Simulation summary

formula, symmetry, functional, result, observed
NiCrO₃, "P1̄, triclinic", r²SCAN+U, NN Cr–O separation 1.80 Å; NN Ni–O separation 2.00 Å, -
La₈SbAs₃Te₄, "R3̄m, rhombohedral", r²SCAN+rVV10, abs(C_Q) for As 7.05 MHz; highest ν_NQR(As) 3.54 MHz, -
Pd₂ZnIn₄, "R3̄m, rhombohedral", r2SCAN, Drude plasma frequency 7.18 eV; root mean square (RMS) electron velocity on the Fermi surface 10.4 ×10⁵ m/s; ρ_0 × λ 10.3 ×10⁻¹⁶ Ω m²; minimum plasma energy ħω_p 6.56 eV; maximum plasma frequency 7.47 eV; product of bulk resistivity and mean free path (ρ_0λ) along the optimal axis 9.65 ×10⁻¹⁶ Ω m², -
BiSnS2Cl, C2/m, r²SCAN+rVV10 shifted to the HSE06 gap, calculated absorption edge offset above E_g 0.26 eV; threshold energy for direct absorption of 10 per micrometer 1.87 eV; direct absorption coefficient at 589 nm 22 per μm; ideal solar cell efficiency for a 0.5 μm thick absorber with direct absorption only 24.8 %, -
Bi₂Cu₂HfO₄S₂, "I4/mmm, tetragonal", r²SCAN shifted to the HSE06 gap + spin-orbit coupling, refractive index for 589 nm light polarised normal to the c axis 4.07; refractive index n_c at 589 nm 3.71, -
LiGeSbO5, C2/c, r2SCAN, energy separation between the two highest valence bands 0.26 eV, -
LiBC, P63/mmc, r2SCAN, 2p orbital population per B atom (occupied states) 2.4; 2p orbital population per C atom (occupied states) 3.6; centroid of the occupied C 2p PDOS (E_VBM = 0) -3.96 eV, -
Ca3Pd6Al2, Im-3m, r2SCAN, heat of formation -0.81 eV/atom, -
RbAgTiTe₃, "P2₁/m, monoclinic", r²SCAN+rVV10, average Bader charge of Rb 0.78 e; average Bader charge of Ag 0.05 e; average Bader charge of Ti 1.54 e; average Bader charge of Te -0.79 e, -
GaAl₂N₃, "Cm, monoclinic", r²SCAN shifted to the HSE06 gap, refractive index along the b axis at 589 nm 2.09; refractive index n for 589 nm light polarised at 44° to the c axis 2.09; refractive index for 589 nm light polarised at an angle of 29° to the a-axis 2.13, "GaAl2N3 (alloy, P63mc): refractive index = 2.174 (film, in the basal plane, prism coupling at 632.8 nm)"
BaPdAuBi2, P21/m, r²SCAN+rVV10, abs(C_Q) for Pd 53.0 MHz; highest ν_NQR(Pd) 14.7 MHz, -
La₂MnFeSi₄, "Amm2, orthorhombic", r2SCAN, average Bader charge of La 1.45 e; average Bader charge of Mn 0.35 e; average Bader charge of Fe -0.09 e; average Bader charge of Si -0.79 e, -
Ca₃Au₂Ge₄, "C2/m, monoclinic", r2SCAN, bare conduction-electron plasma energy E_p 3.39 eV; lowest unscreened intraband plasma energy over electric-field directions 2.29 eV; energy of the lowest-lying plasmon 13.09 eV; total solar absorptance of an opaque surface 52 %; daylight transmittance of a 10 nm film 31 %; hyperbolic spectral bandwidth Δ(ħω) 0.00 eV, -
Ce₂HfZrN₄, "P2/m, monoclinic", HSE06, calculated bandgap energy 0.00 eV, -
BaCo₈P₄, "I4/m, tetragonal", r2SCAN, average Bader volume per Ba atom 23.4 Å3; average Bader volume per Co atom 10.8 Å3; average Bader volume per P atom 15.5 Å3, -
Nd₂AuP₂O, "C2/m, monoclinic", r2SCAN, interband imaginary permittivity ε″ at 0.5 eV 3.1; interband imaginary permittivity ε″ at 0.75 eV 8.5; interband imaginary permittivity ε″ at 1 eV 5.0; interband imaginary permittivity ε″ at 1.25 eV 3.9; interband imaginary permittivity ε″ at 1.5 eV 6.6; interband imaginary permittivity ε″ at 2 eV 7.3, -
ScCu5Au6, Cmmm, r2SCAN, absorptive part ε_2 of the interband dielectric function averaged from 800 to 2500 nm 37, -
Rb4LaCe3Se8, R-3m, r²SCAN+rVV10 shifted to the HSE06 gap, long-wavelength refractive index 2.06; high-frequency dielectric constant ε_∞ 4.25; real part of the complex refractive index at 589 nm 2.13; optical birefringence (λ → ∞) 0.096; 589 nm birefringence 0.114; Abbe no. 22, -
Cs₂TlMn₂Cl₇, "I4/mmm, tetragonal", r²SCAN+U+rVV10, energy separation to the next valence band of the same spin 0.00 eV, -
Y2PbAt2, R-3m, r²SCAN+rVV10, hull distance 0.0 meV/atom; density 7.25 g/cm^3; spin-orbit-corrected formation energy per atom -1.042 eV/atom; total DOS at the Fermi energy calculated with SOC 0.13 per eV per atom, -
NbCo₄Cu, "F4̄3m, cubic", r2SCAN, spectral position of the reflectivity minimum 470 nm; R at the reflectance dip 54 %, -
KBaBiPoO₆, "P2₁/m, monoclinic", r2SCAN, 6p orbital population per Bi atom (occupied states) 1.2; DOS-weighted average of E − E_F over occupied Bi 6p states -4.73 eV; 6p orbital population per Po atom (occupied states) 1.4; DOS-weighted average of E − E_F over occupied Po 6p states -5.42 eV; 2p orbital population per O atom (occupied states) 5.1; DOS-weighted average of E − E_F over occupied O 2p states -2.73 eV, -
BaAu11Ge, C2/m, r2SCAN, absorption cross section per unit volume of a small sphere in water from 400 to 700 nm 24 μm²/μm³; absorption cross section per unit volume of a small sphere in water from 700 to 1350 nm 3.9 μm²/μm³, -
CaSb3F15, P212121, r2SCAN, 5s orbital population per Sb atom (occupied states) 0.9; centroid of the occupied Sb 5s PDOS (E_VBM = 0) -6.00 eV; 5p orbital population per Sb atom (occupied states) 0.9; centroid of the occupied Sb 5p PDOS (E_VBM = 0) -4.06 eV; 2p orbital population per F atom (occupied states) 5.6; centroid of the occupied F 2p PDOS (E_VBM = 0) -2.73 eV, -